We ran r²SCAN on delta1-molybdenum mononitride and found that its volume is 10.1 Å³ per atom. As measured, MoN (P63mc) has a volume of 10.01 Å³/atom (diffraction).
When KCd$_4$La (F$\bar{4}$3m, cubic) is calculated with PBEsol, the volume is 26.0 Å³ per atom.
When Cs$_4$PbNi$_3$F$_{12}$ (R$\bar{3}$m, rhombohedral) is calculated with PBE+U, the volume is 18.6 Å³ per atom.
When CdPb$_4$Se$_5$ (I$\bar{4}$m2, tetragonal) is calculated with PBEsol, the volume is 36.5 Å³ per atom.
We ran r²SCAN+D3(BJ) on TlGaSSe (P$\bar{6}$m2, hexagonal) and found that its volume is 26.2 Å³ per atom.
We ran r²SCAN+D3(BJ) on AuCu$_2$Sn$_3$ (Cm, monoclinic) (+0.75% biaxial strain in the (001) plane) and found that its volume is 19.9 Å³ per atom.
We ran MACE-MPA-0 (machine-learned potential) on Sr$_2$ZrTiO$_6$ (P4mm, tetragonal) and found that its volume is 13.8 Å³ per atom.
When ZnAg$_6$Cl$_8$ (Fm$\bar{3}$m, cubic) is calculated with PBEsol, the volume is 21.2 Å³ per atom.
We ran MACE-MPA-0 (machine-learned potential) on Hf$_4$C$_3$N (R$\bar{3}$m, rhombohedral) and found that its volume is 12.3 Å³ per atom.
We ran PBEsol on InBi (P63/mmc) and found that its volume is 30.0 Å³ per atom. When InBi (P4/nmm) is measured, the volume is 29.88 Å³/atom (diffraction).
We ran rigid-ion Morse (force field) on orthorhombic dibarium silicate and found that its volume is 16.5 Å³ per atom. Experimentally, it has a volume of 15.84 Å³/atom (diffraction).
We ran PBEsol on TiVO$_4$ (Pmc2$_1$, orthorhombic) and found that its volume is 15.9 Å³ per atom.
When eta-AuSn$_4$ (Ccce, orthorhombic) (+0.5% biaxial strain in the (001) plane) is calculated with MACE-MPA-0 (machine-learned potential), the volume is 26.3 Å³ per atom. When unstrained AuSn4 (Aea2) is measured, the volume is 24.84 Å³/atom (diffraction).
We ran PBE+D3(BJ) on PdTa$_2$S$_2$Se$_4$ (C2/m, monoclinic) and found that its volume is 20.5 Å³ per atom.
We ran PBE on LiFeAs (lithium iron arsenide) (P4/nmm, tetragonal) (spins alternating (001) planes) and found that its volume is 14.6 Å³ per atom. Measurements on LiFeAs (P4/nmm) find a volume of 14.94 Å³/atom (100 K, diffraction).
We ran PBE on ordered Mg$_{0.75}$Zn$_{0.25}$O (P4/mmm, tetragonal) and found that its volume is 9.7 Å³ per atom.
When ZrCuSi$_2$ (P4/nmm, tetragonal) (-2% biaxial strain in the (001) plane) is calculated with PBE, the volume is 15.3 Å³ per atom.
We ran PBEsol on Ti$_2$MoPtSi$_4$ (Pm, monoclinic) and found that its volume is 14.6 Å³ per atom.
When BiBr$_3$ (bismuth tribromide) (P6$_3$22, hexagonal) (-1.5% biaxial strain in the (0001) plane) is calculated with LDA, the volume is 31.3 Å³ per atom. Measurements on unstrained BiBr3 (C2/m) find a volume of 36.37 Å³/atom (diffraction).
When HfN (hafnium mononitride) (P6$_3$/mmc, hexagonal) (-0.5% biaxial strain in the (0001) plane) is calculated with PBE, the volume is 11.7 Å³ per atom. In experiments on unstrained HfN (Fm-3m), the volume is 11.53 Å³/atom (diffraction).
We ran PET-OMat-S (machine-learned potential) on CuAu-type copper indium ditelluride and found that its volume is 31.2 Å³ per atom. When CuInTe2 (I-42d) is measured, the volume is 29.33 Å³/atom (diffraction).
When beta-indium(II) selenide (+0.5% biaxial strain in the (0001) plane) is calculated with PBE+D3(BJ), the volume is 29.6 Å³ per atom.
We ran SevenNet-l3i5 (machine-learned potential) on PbCrSi (C2) and found that its volume is 18.8 Å³ per atom.
When Co$_7$NiSi$_8$ (R3, rhombohedral) is calculated with PBEsol, the volume is 10.6 Å³ per atom.
When S (sulphur) (P3$_1$21, trigonal) (+2.25% biaxial strain in the (0001) plane) is calculated with PET-OMAD-S+D3(BJ) (machine-learned potential) (remark: doubtful: it relaxed to a cell whose proportions differ from the given one's by over 8%), the volume is 21.1 Å³ per atom. Experiment gives unstrained S (Fddd) a volume of 25.32 Å³/atom (diffraction).
We ran PBEsol on CrNbS$_4$ (Cmmm, orthorhombic) and found that its volume is 18.3 Å³ per atom.
When ordered W$_{0.75}$Mo$_{0.25}$Si$_2$ (C2/m, monoclinic) is calculated with PET-MAD-S 1.6 (machine-learned potential), the volume is 13.3 Å³ per atom.
We ran rigid-ion Morse (force field) on SnGeSi$_2$O$_8$ (C2, monoclinic) (-1% uniaxial strain along [100]) and found that its volume is 19.2 Å³ per atom.
We ran MACE-MPA-0 (machine-learned potential) on Pb$_3$Cd$_2$Se$_5$ (C2/m, monoclinic) and found that its volume is 27.6 Å³ per atom.
When Y$_6$ScInN$_8$ (C2/m, monoclinic) (+4.5% uniaxial strain along [100]) is calculated with SevenNet-0 (machine-learned potential), the volume is 14.6 Å³ per atom.
When Cd$_2$HgSTe$_2$ (Imm2, orthorhombic) (-0.8% uniaxial strain along [001]) is calculated with PET-OMAD-S (machine-learned potential), the volume is 31.0 Å³ per atom.
When Pd$_3$Cu (Cmmm, orthorhombic) (-1.6% biaxial strain in the (001) plane) is calculated with MEAM (force field), the volume is 13.7 Å³ per atom.